Simulation summary

When LaNiAsO (P4/nmm) is measured, the band gap is 0 eV (a metal, no gap). Calculations on LaNiAsO (space group P4/nmm) with r²SCAN yield a calculated energy gap of 0.00 eV.
With r²SCAN, we obtain for SnCu4Sc (space group F-43m) a photon-energy span of the hyperbolic band of 0.00 eV, a CIE 1976 a,b chroma of 7, a L* colour parameter of 87, an a* of 0.00, a CIE 1976 colour parameter b* of 7 and a smallest eigenvalue of the plasma frequency tensor of 4.02 eV.
With r²SCAN, we obtain for NpLa3O8 (space group Pm-3m) a formation enthalpy of -3.38 eV/atom.
With r²SCAN, we obtain for Sn2Tc (space group I4/m) a mean atomic volume of 20.0 Å3/atom.
Calculations on GaNaI3Br (space group P21/c) with r2SCAN+rVV10 yield a mean atomic volume of 36.8 Å3/atom.
Calculations on PrGaO3 (space group Pnma) with r²SCAN yield an ε∞ of 4.52, a minimum optical phonon frequency at q = 0 of 88 cm-1, a highest zone-centre phonon wavenumber with the longitudinal-optical (LO) correction of 701 cm-1 and an average polar-mode frequency ⟨ω⟩ of 230 cm-1.
Calculations on HgK2O2 (space group I4/mmm) with a calculation of effective masses (r2SCAN on HSE06's structure, without spin-orbit coupling) (remark: or more) yield a maximum eigenvalue of the hole effective-mass tensor of 50 m₀.
With r²SCAN, we obtain for Li2FeInO4 (space group Amm2) a formation enthalpy of -1.85 eV/atom.